Computed values

According to r²SCAN, the neutral v_Al defect in V2AlC MAX phase (supercell size: 32 atoms, reference: pure elements) (remark: doubtful) has a formation energy of 3.15 eV.
At the PBEsol level, the Se_P defect in antifluorite Ir2P (1-in-8 replacement) (remark: doubtful: it includes the strain energy of another functional's geometry) shows a substitution energy of 3.14 eV.
At the PBEsol level, In2NAs(11-20) (space group R3m) (film thickness 7.7 Å) shows a mean distance to the nearest neighbour of 2.244 Å, a distance between the film's outermost nuclei of 7.130 Å and a shortest distance between two atoms of 2.088 Å.
According to PET-OMAD-S (machine-learned potential), YSc3InN5(0 1 0) (space group Imm2) (film thickness 4.6 Å) has a surface energy of 1.07 J/m2.
According to PBE, the Co_Pt defect in half-Heusler TiPtGe (1-in-8 replacement) (remark: doubtful) has a net spin moment of the cell of 0.379 μB and a largest spin moment on one atom of 0.039 μB.
At the PBEsol level, a neutral O vacancy (next to 1 Al and 3 Ga) in Ga2Al2SiO8 (space group C2/m) (39-atom cell) shows a calculated widest gap near the Fermi level of 2.890 eV and a calculated gap between filled and empty levels of 2.890 eV.
At the LDA level, a two-dimensional structure of TiS2 (space group P-3m1) (layer count 3) shows a work function of 6.11 eV.
According to PBEsol, MgZn7O8 (space group Fm-3m) has a density of 6.551 g/cm³, a mean distance to the nearest neighbour of 2.125 Å, a lattice constant a of 8.520 Å, a mean distance from Zn to its 6 nearest neighbours of 2.132 Å and a mean distance from Mg to its 6 nearest neighbours of 2.116 Å.
At the RPBE level, the Se_F defect in H4AsF (space group P6_3mc) (1-in-6 replacement) (remark: doubtful: it includes the strain energy of another functional's geometry) shows a substitution energy of 4.32 eV.
According to PBE+D3(BJ), the P_Se defect in 1T-HfSe2 (space group P-3m1) (1-in-18 replacement) has a lattice constant a of 3.702 Å, a lattice constant c of 6.070 Å, a mean distance from the doped site to its 3 nearest neighbours of 2.525 Å and a change in volume per atom of -2.007 %.
At the LDA level, ordered Cd0.5Zn0.5Se(11-20) (space group P3m1) (film thickness 4.1 Å) shows an ionization energy of 6.13 eV.
According to PET-OMAD-S (machine-learned potential), ordered W0.6Mo0.4(0 1 0) (space group Fmmm) (film thickness 6.7 Å) has a surface energy of 3.35 J/m2.
According to PBEsol, ordered InP0.5Sb0.5(11-20) (space group R3m) (film thickness 4.4 Å) has a calculated band gap of 1.46 eV.
At the PET-MAD-S 1.6+D3(BJ) (machine-learned potential) level, a neutral Se vacancy (site 3 of 4) in WMo3S4Se4 (space group P3m1) (36-atom cell, from the pure elements) shows a formation energy of 3.15 eV.
According to PBE+D3(BJ), Bi substituting for Te in PtSTe (space group P3m1) (1 in 9) has a density of states within about 0.4 eV of the Fermi level of 0.257 states/eV per atom.
According to rVV10, B2CTe (space group R3m) has a lattice constant a of 3.106 Å and a lattice constant c of 18.70 Å.
At the PBE level, PbGe3SSeTe2 (space group Pmm2) shows a formation energy of -0.21 eV/atom.
At the PBEsol level, HfZr2TiS4O4 (space group C2) shows a formation energy of -2.22 eV/atom.
According to PBEsol, NbSb2O3 (space group P4/mmm) has a volume of 15.1 Å³/atom.
At the r²SCAN0 level, stishovite (SiO2) (space group P42/mnm) (under +1.5% of biaxial strain in the (001) plane) shows a calculated widest gap near the Fermi level of 8.625 eV and a calculated gap between filled and empty levels of 8.625 eV. As measured, unstrained SiO2 (P42/mnm) has an optical gap of 8.75 eV (single crystal, 290 K, optical absorption threshold).
At the PBEsol level, TiTaS2(1 0 0) (space group Imm2) (film thickness 9.8 Å) shows a work function of 3.89 eV.
According to PBEsol, InScNP(11-20) (space group R3m) (film thickness 7.5 Å) has an electron affinity of 3.69 eV.
According to SevenNet-l3i5 (machine-learned potential), NaCl-type HfC(1 1 0) (film thickness 8.2 Å) has a surface energy of 3.19 J/m2. Experiment gives HfC (phase not stated) a mean surface energy of 1.825 J/m² (1773 K, multiphase equilibrium).
At the PBEsol level, TiSO (space group Cmmm) shows a mean distance from S to its 3 nearest neighbours of 2.383 Å.
At the PBEsol level, Ag2NiSn(1 0 0) (space group Pmn2_1) (film thickness 4.6 Å) shows a mean distance to the nearest neighbour of 2.645 Å, a distance between the film's outermost nuclei of 2.540 Å and a shortest distance between two atoms of 2.603 Å.
At the rSCAN level, the neutral V_Si defect (site 2 of 2) in ordered Ge0.25Si0.75O2 (space group Cmmm) (supercell size: 24 atoms, reference: pure elements) (remark: doubtful: it includes the strain energy of another functional's geometry) shows a formation energy of 14.99 eV.
At the LDA level, PbZnS2 (space group P6_3mc) shows a calculated widest gap near the Fermi level of 0.596 eV and a calculated gap between filled and empty levels of 0.596 eV.
According to r²SCAN, the neutral Ti_Hf defect (site 1 of 2) in Hf3ZrTi2N6 (space group P-1) (periodic cell with 24 atoms) has a density of states within about 0.4 eV of the Fermi level of 0.384 states/eV per atom.
According to PET-OMAD-S (machine-learned potential), Hf3Nb2C5 (space group R-3m) has an elastic constant C44 of 194.4 GPa and a Poisson's ratio (Hill average) of 0.233.
At the HSE06@PBE level, a sheet of BiSbSTe2 (space group R3m) (2 layers) shows a calculated band gap of 0.78 eV.
According to r²SCAN, C40 NbSi2(0001) (film thickness 6.6 Å) has a surface energy of 2.39 J/m2.
At the PBE0@PBE level, H4NBr(1 1 0) (space group P-43m) (film thickness 11.2 Å) shows an ionization energy of 6.85 eV.